First-principles data

According to DFT (PBEsol), a neutral vacant O site (Va_O) (next to 1 Pd) in orthorhombic PdRa₂O₃ (Immm, No. 71) (30-atom cell, from the pure elements) has a formation energy of 3.4 eV. According to DD-r²SCANH, a neutral Ba self-interstitial (Baᵢ) in monoclinic CaSrBa₂Se₄ (P2/m, No. 10) (32-atom cell) (remark: doubtful: the moment doesn't fit the electron count, so bands are partly filled on this k-mesh) has a calculated widest gap near the Fermi level of 2.549 eV, a calculated gap between filled and empty levels of 0.000 eV, a net spin moment of the cell of 1 μB and a largest spin moment on one atom of 0.138 μB. According to DFT (r2SCAN), hexagonal BiPd₃Hf₃Sb₂ (P6̄2m, No. 189) (remark: doubtful: the cell and its end members may not have kept one structure) has an energy of mixing from HfPdSb and HfPdBi in the P-62m structure of -18.17 meV/atom. At the ωB97X level, Y2LuAlO6 (R-3) shows a calculated widest gap near the Fermi level of 10.87 eV and a calculated gap between filled and empty levels of 10.87 eV. According to hybrid DFT (HSE06), a neutral Ir-on-Rh antisite in Pu2Ir3Rh3B4 (P6/mmm) (24-atom cell) has a density of states within about 0.4 eV of the Fermi level of 0.219 states/eV per atom, a spin polarisation near the Fermi level of 24.15 %, a net spin moment of the cell of 21.5 μB and a largest spin moment on one atom of 5.104 μB. At the hybrid DFT (HSE06) level, Se incorporated on the O sublattice (Se_O) (site 2 of 3) in orthorhombic germanium dioxide (GeO₂) (Ama2, No. 40) (1 in 24) shows a calculated widest gap near the Fermi level of 3.784 eV and a calculated gap between filled and empty levels of 3.784 eV. As measured, undoped GeO2 (rutile, P42/mnm) has a band gap of 4.68 eV (10 K, optical absorption). According to hybrid DFT (HSE06), rhombohedral lanthanum lutetium oxide (LaLuO₃) (R3̄, No. 148) has a lattice constant a of 5.899 Å, a lattice constant c of 15.51 Å, a density of 7.713 g/cm³, a mean distance to the nearest neighbour of 2.248 Å and a shortest distance between two atoms of 2.222 Å. At the DFT (PBEsol) level, a (10-10) film of Cu7Zn2 (about 12 Å thick, with Ag for the outermost Cu) shows a calculated band gap of 0.0 eV. At the AM05 level, orthorhombic WNb₂Si₆ (C222, No. 21) shows a density of states within about 0.4 eV of the Fermi level of 0.307 states/eV per atom. At the DFT (r2SCAN) level, La substituting for Ca in Ca2Pd4Ge3Si (C222) (1 in 6) shows a density of states within about 0.4 eV of the Fermi level of 0.432 states/eV per atom. According to DD-PBE0, β-CsBiS2 (P21/c) has a calculated widest gap near the Fermi level of 2.542 eV and a calculated gap between filled and empty levels of 2.542 eV. In experiments on CsBiS2 (P21/c), the band gap is 1.43 eV (β, CsSbS2 type). According to hybrid DFT (HSE06), trigonal MoW₃S₄Se₂Te₂ (P3m1, No. 156) has a calculated gap between filled and empty levels of 0.058 eV. According to DFT (r2SCAN), Ta2WMoC4 (P3m1) has a lattice constant a of 2.972 Å, a lattice constant c of 11.41 Å, a density of 13.12 g/cm³, a mean distance to the nearest neighbour of 2.209 Å and a shortest distance between two atoms of 2.183 Å. At the hybrid DFT (HSE06) level, a neutral vacant Hf site (Va_Hf) in orthorhombic Zr₂HfN (Immm, No. 71) (36-atom cell, from the pure elements) (remark: doubtful: it includes the strain energy of another functional's geometry) shows a formation energy of 4.1 eV. At the DFT (PBEsol) level, In incorporated on the Zn sublattice (In_Zn) (site 2 of 2) in orthorhombic GaZn₃Hf₂ (Fmmm, No. 69) (1 in 18) shows a density of states within about 0.4 eV of the Fermi level of 0.419 states/eV per atom. At the optB88-vdW level, HfTiMoC2N (Imm2) (remark: doubtful: it includes the strain energy of another functional's geometry) shows an energy of mixing from Hf2MoC2N and Ti2MoC2N in the Imm2 structure of 2.357 meV/atom. At the TASK level, the (0001) surface plane of hexagonal cadmium oxide (CdO) (P6₃/mmc, No. 194) (7.1 Å film) shows a calculated smallest direct gap of 1.630 eV. Experiment gives CdO (Fm-3m) a smallest direct gap of 2.22 eV (polycrystal, optical, degenerate n-type, annealed at 800 C, Burstein-shifted, photocurrent spectroscopy). At the HSE03 level, a two-dimensional structure of PtHfSe₂Te₂ (remark: doubtful) shows an ionization potential of 5.2 eV. According to DFT (r2SCAN), tetragonal Rh₂MnTi (P4/mmm, No. 123) has a net magnetic moment of 1.2 μB per atom. According to hybrid DFT (HSE06), the (112̄0) surface plane of rhombohedral Ni₄MgP₂ (R3̄m, No. 166) (9.4 Å film) has a calculated band gap of 0.0 eV. At the DFT (r2SCAN) level, the (100) surface plane of tetragonal AgLuTe₂ (P4̄2₁m, No. 113) (6.9 Å film) shows an electron affinity of 3.9 eV. According to DFT (PBEsol), Hg incorporated on the In sublattice (Hg_In) (site 3 of 6) in a sheet of Ga₂In₆TeSe₇ (1 in 12) has an ionization potential of 5.6 eV. According to BEEF-vdW, triclinic In₄Ba₉ (P1̄, No. 2) has a density of states within about 0.4 eV of the Fermi level of 1.198 states/eV per atom. At the DFT (r2SCAN) level, a (001) film of RuIr3Co (about 10 Å thick (on the ordered crystal's own axes), with Cu for the outermost Ir) shows a net magnetic moment of 0.7 μB per atom.